Simulation summary

With r2SCAN+D3(BJ), we obtain for Se5S3 in P1 a volume of 27.8 Å³/atom. Calculations on Al3GaTiO8 in Cm with SevenNet-0 (machine-learned potential) yield a volume of 10.8 Å³/atom. With LDA, we obtain for Zn2Ge in Fm-3m a volume of 16.8 Å³/atom. Calculations on HfNi2Si3 in P-4m2 with HSE06 yield a volume of 14.7 Å³/atom. Calculations on Cd2Hg5Te7 in R3m with PET-OMat-S (machine-learned potential) yield a volume of 36.9 Å³/atom. With HSE12s, we obtain for FeCd2Ag in P4/mmm (+1% biaxial strain in the (001) plane) (remark: doubtful) a volume of 19.0 Å³/atom. With HSE06, we obtain for manganese(II) metasilicate (MnSiO3) in R-3 (+0.8% biaxial strain in the (0001) plane) a volume of 9.6 Å³/atom. As measured, unstrained MnSiO3 (P-1) has a volume of 11.50 Å³/atom (diffraction). Calculations on HfSi2GeO8 in Cmm2 (at 3 GPa) with optB88-vdW yield a volume of 9.4 Å³/atom. Calculations on ZrNbAl4 in F-43m with rSCAN yield a volume of 16.6 Å³/atom. With PBEsol, we obtain for SnSi2Ge3N8 in Pm a volume of 12.4 Å³/atom. With HSE03+SOC, we obtain for Ba2IrCu in R3m a volume of 35.6 Å³/atom. Calculations on LaSeF in P-6m2 with PET-OMAD-S (machine-learned potential) yield a volume of 20.9 Å³/atom. With r²SCAN, we obtain for clinobisvanite (VBiO4) a volume of 12.7 Å³/atom. In experiments on it, the volume is 12.93 Å³/atom (4 K, diffraction). Calculations on L12 Ni3Fe (-1.2% biaxial strain in the (001) plane) with HSE06 yield a volume of 11.1 Å³/atom. As measured, unstrained Ni3Fe (Pm-3m) has a volume of 11.14 Å³/atom (diffraction). With HISS, we obtain for CaAgCdSi2 in I-4m2 a volume of 20.2 Å³/atom. With PET-OMat-S+D3(BJ) (machine-learned potential), we obtain for LiScI4 in P2/m a volume of 33.1 Å³/atom.